| formula | symmetry | case | functional | remark | result | expt. |
|---|---|---|---|---|---|---|
| AuYOS | P3m1 | - | PBEsol | - | mass per unit volume 6.236 g/cc; average nearest-neighbour interatomic distance 2.170 Å; cell parameter a 4.779 Å; cell parameter along the c axis 4.496 Å; mean distance d_avg of the 2 nearest atoms from the Au site 2.248 Å | - |
| TiSiO4 | P2 | - | HSE06 | - | calculated electronic band gap 5.8 eV | - |
| Fe2Lu2O5 | Pbam | - | PBE+U | - | cell parameter a 5.988 Å; b-axis lattice constant 8.981 Å; cell parameter along the c axis 3.958 Å | - |
| Bi2HfSrSb4 | P4/mmm | under 4 GPa | PBEsol | - | cell volume per atom 26 Å3/atom | - |
| MgZn2O3 | P3m1 | -1% biaxial strain in the (0001) plane | PBEsol | - | frequency of the lowest Γ-point optical mode (negative values denote imaginary frequencies) 53.53 cm^-1 | - |
| PbZnS2 | P63mc | - | rVV10 | - | elastic stiffness coefficient c33 85.14 GPa; elastic stiffness coefficient c44 10.27 GPa; Poisson's ratio ν_H in the Hill approximation 0.342; longitudinal wave velocity of the polycrystalline aggregate 3.451 km s⁻¹; speed of sound (shear waves, polycrystal) 1.693 km s⁻¹; Debye characteristic temperature from elastic data 194.1 K | - |
| ZnCuMg | Imma | +1% uniaxial deformation along [100] | PBEsol | - | density of electronic states g(E) within roughly 0.2 eV on either side of the Fermi level 0.242 states/eV per atom; uniaxial stress (tension positive) 1.524 GPa | - |
| Al2GaInO6 | R32 | R32 ordering, 0% unlike pairs | PBEsol+D3(BJ) | doubtful: it includes the strain energy of another functional's geometry | E_f -2.4 eV/atom | - |
| Sc2InAl2N5 | I4/mmm | +2% uniaxial strain along [001], other dimensions held | r2SCAN | - | electron effective mass 0.33 m0 | - |
| Heusler GaCo2Mn | Fm-3m | - | PBEsol | - | mass per unit volume 9.013 g/cc; average nearest-neighbour interatomic distance 2.439 Å; cell parameter a 5.633 Å; mean distance d_avg of the 8 nearest atoms from the Ga site 2.439 Å | a = 5.77 Å (L21 full Heusler, 300 K, powder XRD) |
| Co8GeN | P-42m | - | PBE+D2 | doubtful: it includes the strain energy of another functional's geometry | E_f 0.3 eV/atom | - |
| ordered GaP0.25As0.75 | I-42m | - | PBE | - | cell parameter a 5.688 Å; cell parameter along the c axis 11.37 Å; mass per unit volume 4.826 g/cc; average nearest-neighbour interatomic distance 2.433 Å | - |
| ZrGeSi2O8 | C2 | - | HSE06@PBE | - | calculated electronic band gap 6.4 eV | - |
| B2 RhTi | - | - | LDA | - | cell volume per atom 14 Å3/atom | RhTi (P4/mmm): volume = 14.95 Å³/atom (diffraction) |
| Ru3WO8 | R-3 | - | MACE-MPA-0 (machine-learned potential) | - | cell volume per atom 10 Å3/atom | - |
| ReHfS2Se2 | P-6m2 | lattice parameters set to MoReS2Se2 values | PBE+D3(BJ) | - | density of electronic states g(E) within roughly 0.2 eV on either side of the Fermi level 0.650 states/eV per atom; spin polarization P close to the Fermi level 16.07 %; max. atomic spin moment m_s 0.388 Bohr magnetons | - |
| Zn2SSe | I212121 | - | Stillinger-Weber (force field) | - | cell volume per atom 21 Å3/atom | - |
| TiSiC2 | P-4m2 | - | GW (G0W0 from LDA) | - | calculated lowest direct bandgap 0.976 eV | - |
| PbCl2 | - | sheet, +4.5% biaxial strain in its plane | PBE | - | energy relative to the unstrained structure 14.93 meV per atom; average in-plane stress σ_2D (+ tensile, − compressive) 0.883 N/m | - |
| WO3 | P4/nmm | -0.75% biaxial strain in the (001) plane | PET-OMat-S (machine-learned potential) | - | energy relative to the unstrained structure 2.439 meV per atom; mean in-plane stress σ_∥ (positive = tensile) -3.515 GPa | - |
| Li2N2S3O3 | C2 | -1% uniaxial strain along [100] | LDA | doubtful: the gap is so narrow that the bands may be inverted | electron effective mass 1.04 m0 | - |
| YGaPb | P-62m | - | PBEsol | - | cell parameter a 7.674 Å; cell parameter along the c axis 4.240 Å; mass per unit volume 8.428 g/cc; average nearest-neighbour interatomic distance 2.867 Å | - |
| TiCoLa2O6 | Fm-3m | - | vdW-DF-C09 | - | magnetic moment per atom 0.1 μ_B/atom | - |
| ordered Sn0.125Si0.375Ge0.5 | P-43m | - | HSEsol | - | calculated electronic band gap 0.8 eV | - |
| Ti2PbBaO6 | P4mm | - | MS2 | doubtful | electron effective mass 0.67 m0 | - |
| MnCo4Ni3 | P-4m2 | - | PBE | - | magnetic moment per atom 1.4 μ_B/atom | - |
| Fe3Pd2 | I4/mmm | - | PBE | - | cell volume per atom 13 Å3/atom | - |
| ReMoS2Se2 | P-6m2 | biaxial ε_∥ = +1.6%, (0001) plane | PBE+D3(BJ) | - | cell volume per atom 18 Å3/atom | - |
| CaLa2HfZn4 | R-3m | -1% uniaxial strain along [0001] | PBE | - | cell volume per atom 23 Å3/atom | - |
| ZnCd3MgTe5 | Cm | biaxial ε_∥ = -2%, (001) plane | SevenNet-l3i5 (machine-learned potential) | - | energy relative to the unstrained structure 4.062 meV per atom; mean in-plane stress σ_∥ (positive = tensile) -0.951 GPa | - |
| Co3Ru2W | P3m1 | - | MACE-MPA-0 (machine-learned potential) | without LO-TO splitting | highest phonon wavenumber at q = 0 (without LO–TO splitting) 236 cm^-1 | - |
| TaTe2 | - | freestanding sheet | r2SCAN | doubtful | density of electronic states g(E) within roughly 0.2 eV on either side of the Fermi level 0.619 states/eV per atom | - |